First-principles data

At the DFT-PBEsol level, delafossite InAgO2 (R-3m) (ε_biax = +0.5% in the (0001) plane) shows a lattice parameter a of 3.295 Å, a c-axis lattice parameter of 18.77 Å, a mass density of 7.189 g/cc, a nearest-neighbor distance averaged over all atoms of 2.092 Å, a distance from oxygen to the closest atom in its first coordination shell of 2.062 Å and a largest O–ligand distance in the first coordination shell of 2.181 Å. Measurements on unstrained InAgO2 (3-layer polytype, R-3m) find a = 3.277, c = 18.887 Å (powder XRD). According to PET-OMAD-S (machine-learned potential), Y2Rb3P3 (R-3m) has a G_VRH of 5.57 GPa, an aggregate Young's modulus Y (VRH) of 15.36 GPa, an elastic stiffness constant C11 of 44.60 GPa, an elastic stiffness constant C12 of 24.08 GPa, an elastic stiffness constant C13 of 8.81 GPa and an elastic stiffness constant C33 of 27.98 GPa. According to r2SCAN+rVV10, HfZrSe4 (Pc) (+2% biaxial strain in the (010) plane) has a calculated band gap E_g of 1.07 eV. At the PET-OMat-S+D3(BJ) (machine-learned potential) level, spinel CdLu2S4 shows an E_form of -1.79 eV atom⁻¹. At the DFT-PBE level, a 2D slab of Mn2P2S3Te3 (strained +2% along both in-plane axes) (remark: doubtful) shows an E_vac − E_F of 4.93 eV. At the HSE06@PBE level, BiBaO2Br (I4mm) (+1% [110] uniaxial strain) shows a calculated E_g (direct) of 3.682 eV. According to PBE+D3(BJ), Pt3TeSe5 (Cm) (+1.6% biaxial strain in the (010) plane) has a lattice parameter a of 11.96 Å, a lattice parameter b of 3.790 Å, a c-axis lattice parameter of 8.333 Å, a mass density of 9.747 g/cc, a nearest-neighbor distance averaged over all atoms of 2.551 Å and a distance from tellurium to the closest atom in its first coordination shell of 2.641 Å. At the PET-OMat-S (machine-learned potential) level, Cd2SbCl (P3m1) shows an elastic stiffness constant C11 of 19.33 GPa, an elastic stiffness constant C12 of 43.05 GPa, an elastic stiffness constant C13 of 22.86 GPa, an elastic stiffness constant C33 of 54.11 GPa and an elastic stiffness constant C44 of -3.22 GPa. According to DFT-PBE, Mn2ZnSe4 (Fd-3m) (ε_biax = +1.2% in the (001) plane) has a density of states N(E) averaged over approximately E_F ± 0.4 eV of 0.437 states/eV per atom, a spin polarisation in the vicinity of the Fermi level of 62.69 %, a maximum local spin moment of 3.775 μB, a total energy per atom referenced to zero strain of 0.838 meV/atom and an average in-plane stress (σ_xx + σ_yy)/2 (tensile > 0) of 0.575 GPa. At the vdW-DF-C09 level, NbTaK2O6 (P4mm) (ε_biax = +1% in the (001) plane) shows a cell volume per atom of 12.9 Å³ per atom. At the DFT-PBE level, ε-FeSi (P213) shows an E_form of -0.46 eV atom⁻¹. Measurements on FeSi (P213) find a formation enthalpy of -76.9 kJ/mol (298 K). According to DFT-PBE, Zn2CdO3 (Imm2) (ε_biax = +0.75% in the (100) plane) has a cell volume per atom of 13.9 Å³ per atom.